Crystal, Symmetry, Method, Volume per atom [A^3/atom], expt.
Nb5N6, #12, r²SCAN, 11.2, Nb5N6 (P63/mcm): volume 11.02 Å³/atom (diffraction)
BiGaHf2Ti4O16, #2, r2SCAN+rVV10, 10.7, -